First-principles data

We ran HSE06 on K2SnAs2 (Ibam) (ε_[010] = +1.6%, uniaxial) and found that its lattice parameter a is 7.236 Å, its unit cell dimension b is 13.69 Å, its c-axis length is 6.949 Å, its mass density is 3.346 g/cm^3, its nearest-neighbor distance averaged over all atoms is 2.947 Å and its distance from potassium to the closest atom in its first coordination shell is 3.421 Å.
When NaLaTi2O6 (P4/mmm) (at 5 GPa) is calculated with r2SCAN, the lattice parameter a is 3.834 Å, the c-axis length is 7.769 Å, the mass density is 5.142 g/cm^3, the nearest-neighbor distance averaged over all atoms is 2.067 Å, the distance from sodium to the closest atom in its first coordination shell is 2.711 Å and the distance from Na to its farthest first-shell neighbor is 2.817 Å.
We ran r2SCAN on W6Si3C2N (P2) ((001) in-plane biaxial strain of +1%) and found that its lattice parameter a is 4.160 Å, its unit cell dimension b is 6.199 Å, its c-axis length is 6.333 Å, its mass density is 12.88 g/cm^3, its nearest-neighbor distance averaged over all atoms is 2.276 Å and its distance from carbon to the closest atom in its first coordination shell is 2.173 Å.
When GaAl5P4As2 (Cm) ((001) in-plane biaxial strain of +2%) is calculated with r2SCAN, the lattice parameter a is 14.81 Å, the unit cell dimension b is 3.986 Å, the c-axis length is 9.196 Å, the mass density is 3.045 g/cm^3, the nearest-neighbor distance averaged over all atoms is 2.396 Å and the distance from phosphorus to the closest atom in its first coordination shell is 2.368 Å.
When Ba4MgCr5O15 (P2/m) is calculated with PBE+U, the lattice parameter a is 8.780 Å, the unit cell dimension b is 3.901 Å, the c-axis length is 8.919 Å and the angle between the a and c axes of the conventional cell is 92.30 deg.
We ran PBEsol on CrFe5Al2 (I4/mmm) (-2.4% uniaxial strain along [001]) and found that its lattice parameter a is 3.973 Å, its c-axis length is 11.05 Å, its mass density is 7.336 g/cm^3, its nearest-neighbor distance averaged over all atoms is 2.400 Å, its distance from aluminum to the closest atom in its first coordination shell is 2.454 Å and its distance from Al to its farthest first-shell neighbor is 2.809 Å.
We ran r2SCAN on Cd2Ge3O8 (C2/m) (-2.4% uniaxial strain along [100]) and found that its lattice parameter a is 10.64 Å, its unit cell dimension b is 5.862 Å, its c-axis length is 4.975 Å, its mass density is 6.431 g/cm^3, its nearest-neighbor distance averaged over all atoms is 1.931 Å and its distance from oxygen to the closest atom in its first coordination shell is 1.862 Å.
We ran PBEsol on YMnC2 (Cmcm) (up-up-down-down magnetic structure) and found that its lattice parameter a is 4.255 Å, its unit cell dimension b is 9.193 Å, its c-axis length is 4.751 Å, its mass density is 6.000 g/cm^3 and its nearest-neighbor distance averaged over all atoms is 1.841 Å.
When LaMn2Si2N (Cmmm) (ε_[100] = +1%, uniaxial) is calculated with PBEsol, the lattice parameter a is 5.638 Å, the unit cell dimension b is 5.581 Å, the c-axis length is 5.316 Å, the mass density is 6.332 g/cm^3, the nearest-neighbor distance averaged over all atoms is 2.242 Å and the distance from nitrogen to the closest atom in its first coordination shell is 1.983 Å.
When Y6AsBi3Sb2 (C2) is calculated with r2SCAN, the lattice parameter a is 7.604 Å, the unit cell dimension b is 13.14 Å, the c-axis length is 7.596 Å, the mass density is 6.860 g/cm^3, the nearest-neighbor distance averaged over all atoms is 3.035 Å and the angle between the a and c axes of the conventional cell is 109.4 deg.
We ran HSE06 on calcium fluoride (P6_3/mmc) (at 8 GPa) and found that its lattice parameter a is 3.833 Å, its c-axis length is 5.294 Å, its mass density is 3.850 g/cm^3, its nearest-neighbor distance averaged over all atoms is 2.335 Å, its distance from fluorine to the closest atom in its first coordination shell is 2.213 Å and its distance from F to its farthest first-shell neighbor is 2.647 Å. In the lab, CaF2 (cubic, Fm-3m) at ambient pressure shows a density of 3.18 g/cm³ (293 K).
When spinel CdAl2O4 (Fd-3m) (at 4 GPa) is calculated with HSE06, the lattice parameter a is 8.329 Å, the mass density is 5.297 g/cm^3 and the nearest-neighbor distance averaged over all atoms is 1.952 Å.
When Al4N2AsSb (P3m1) (at 5 GPa) is calculated with PBEsol, the lattice parameter a is 3.101 Å, the c-axis length is 14.43 Å, the mass density is 4.597 g/cm^3, the nearest-neighbor distance averaged over all atoms is 2.146 Å, the distance from nitrogen to the closest atom in its first coordination shell is 1.868 Å and the distance from N to its farthest first-shell neighbor is 1.937 Å.
When Mn7Pd9 (I4/mmm) is calculated with r2SCAN, the lattice parameter a is 8.029 Å, the c-axis length is 7.327 Å, the mass density is 9.438 g/cm^3 and the nearest-neighbor distance averaged over all atoms is 2.679 Å.
We ran r2SCAN on Ca3MgO (Pm-3m) and found that its lattice parameter a is 4.959 Å, its mass density is 2.186 g/cm^3 and its nearest-neighbor distance averaged over all atoms is 2.685 Å.
When TiNiGe (P-62m) is calculated with r2SCAN, the lattice parameter a is 6.209 Å, the c-axis length is 3.698 Å, the mass density is 7.230 g/cm^3, the nearest-neighbor distance averaged over all atoms is 2.460 Å, the distance from nickel to the closest atom in its first coordination shell is 2.375 Å and the distance from Ni to its farthest first-shell neighbor is 2.941 Å. Experiment gives TiNiGe (NiTiSi type, Pnma) a density of 7.11 g/cm³ (293 K, X-ray density, X-ray diffraction).
We ran HSE06 on SrSn2Se3 (Immm) and found that its lattice parameter a is 4.328 Å, its unit cell dimension b is 6.101 Å, its c-axis length is 13.02 Å, its mass density is 5.428 g/cm^3, its nearest-neighbor distance averaged over all atoms is 3.035 Å and its distance from selenium to the closest atom in its first coordination shell is 3.027 Å.
When Ti4GaC3 MAX phase ((0001) in-plane biaxial strain of +2%) is calculated with r2SCAN, the lattice parameter a is 3.145 Å, the c-axis length is 22.97 Å, the mass density is 5.017 g/cm^3, the nearest-neighbor distance averaged over all atoms is 2.213 Å, the distance from gallium to the closest atom in its first coordination shell is 2.831 Å and the distance from Ga to its farthest first-shell neighbor is 3.145 Å. Experimentally, unstrained Ti4GaC3 (MAX phase, P63/mmc) has a = 3.06 Å.
When fergusonite YNbO4 (C2/c) is calculated with HSE06, the lattice parameter a is 7.035 Å, the unit cell dimension b is 10.97 Å, the c-axis length is 5.066 Å, the mass density is 5.574 g/cm^3, the nearest-neighbor distance averaged over all atoms is 1.943 Å and the angle between the a and c axes of the conventional cell is 131.4 deg. Measurements on it find a = 7.645, b = 10.999, c = 5.317 Å (structure refinement by Weitzel & Schröcke, on the paper's own axes) and a density of 5.52 g/cm³.
When PtV2S6 (C2/m) (at 3 GPa) is calculated with r²SCAN+D3(BJ), the lattice parameter a is 11.28 Å, the unit cell dimension b is 3.035 Å, the c-axis length is 9.432 Å, the mass density is 5.499 g/cm^3, the nearest-neighbor distance averaged over all atoms is 2.333 Å and the distance from vanadium to the closest atom in its first coordination shell is 2.342 Å.
We ran r²SCAN+rVV10 on carbon disulfide (P4_2/mnm) (at 2 GPa) and found that its lattice parameter a is 4.872 Å, its c-axis length is 5.567 Å, its mass density is 1.913 g/cm^3, its nearest-neighbor distance averaged over all atoms is 1.548 Å and its mean distance between the S site and its first-shell neighbors is 1.548 Å. As measured, CS2 (phase not stated) at ambient pressure has a density of 1.5539 g/cm³ (157.5 K).
When Ge2Sn2S5Se3 (P3m1) (at 2 GPa) is calculated with HSE06+D3, the lattice parameter a is 3.564 Å, the c-axis length is 23.20 Å, the mass density is 5.073 g/cm^3, the nearest-neighbor distance averaged over all atoms is 2.510 Å and the average distance from the Ge site to its 6 nearest neighbors is 2.485 Å.
When Ag13In3 (Amm2) (ε_[100] = +2%, uniaxial) is calculated with r2SCAN, the lattice parameter a is 8.571 Å, the unit cell dimension b is 8.241 Å, the c-axis length is 8.237 Å, the mass density is 9.972 g/cm^3, the nearest-neighbor distance averaged over all atoms is 2.875 Å and the distance from indium to the closest atom in its first coordination shell is 2.859 Å.
We ran HSE06 on ordered Sn0.3Ge0.4Si0.3 (Imm2) ((001) in-plane biaxial strain of +0.75%) and found that its lattice parameter a is 4.184 Å, its unit cell dimension b is 4.184 Å, its c-axis length is 29.22 Å, its mass density is 4.745 g/cm^3, its nearest-neighbor distance averaged over all atoms is 2.535 Å and its distance from silicon to the closest atom in its first coordination shell is 2.471 Å.
We ran PBEsol on Ti7Fe4Co2 (C2/m) (at 6 GPa) and found that its lattice parameter a is 8.418 Å, its unit cell dimension b is 4.763 Å, its c-axis length is 8.681 Å, its mass density is 6.829 g/cm^3, its nearest-neighbor distance averaged over all atoms is 2.431 Å and its distance from iron to the closest atom in its first coordination shell is 2.327 Å.
When Au2B (Pnnm) (at 4 GPa) is calculated with r2SCAN, the lattice parameter a is 4.996 Å, the unit cell dimension b is 4.998 Å, the c-axis length is 3.635 Å, the mass density is 14.81 g/cm^3, the nearest-neighbor distance averaged over all atoms is 2.146 Å and the average distance from the Au site to its 3 nearest neighbors is 2.240 Å.
We ran r²SCAN+D3(BJ) on C3S8 (P-1) (at 3 GPa) and found that its lattice parameter a is 4.033 Å, its unit cell dimension b is 8.897 Å, its c-axis length is 11.27 Å, its mass density is 2.485 g/cm^3, its nearest-neighbor distance averaged over all atoms is 1.739 Å and its distance from sulfur to the closest atom in its first coordination shell is 1.645 Å. In the lab, C3S8 (P-1) shows a = 4.42, b = 9.136, c = 11.762 Å (X-ray diffraction, on the paper's own axes).
We ran r2SCAN on Nb4W2CoNi (R-3m) ((0001) in-plane biaxial strain of -1%) and found that its lattice parameter a is 4.428 Å, its c-axis length is 22.16 Å, its mass density is 11.34 g/cm^3, its nearest-neighbor distance averaged over all atoms is 2.712 Å, its distance from nickel to the closest atom in its first coordination shell is 2.724 Å and its distance from Ni to its farthest first-shell neighbor is 2.785 Å.
When VRuFePt (Pmmm) is calculated with r2SCAN (remark: doubtful), the lattice parameter a is 3.598 Å, the unit cell dimension b is 3.826 Å, the c-axis length is 3.979 Å, the mass density is 12.22 g/cm^3 and the nearest-neighbor distance averaged over all atoms is 2.626 Å.
When HoSCl (Pmmn) (ε_[001] = +1.5%, uniaxial) is calculated with rev-vdW-DF2, the lattice parameter a is 4.005 Å, the unit cell dimension b is 5.324 Å, the c-axis length is 7.451 Å, the mass density is 4.859 g/cm^3, the nearest-neighbor distance averaged over all atoms is 2.671 Å and the distance from holmium to the closest atom in its first coordination shell is 2.654 Å.
When TlOBr (Pmmn) is calculated with r²SCAN+D3(BJ), the lattice parameter a is 3.787 Å, the unit cell dimension b is 4.178 Å, the c-axis length is 8.748 Å, the mass density is 7.205 g/cm^3 and the nearest-neighbor distance averaged over all atoms is 2.393 Å.
When SrV2MoO8 (C2/m) ((010) in-plane biaxial strain of -1.5%) is calculated with r2SCAN, the lattice parameter a is 9.461 Å, the unit cell dimension b is 5.632 Å, the c-axis length is 6.657 Å, the mass density is 3.871 g/cm^3, the nearest-neighbor distance averaged over all atoms is 1.799 Å and the distance from molybdenum to the closest atom in its first coordination shell is 1.945 Å.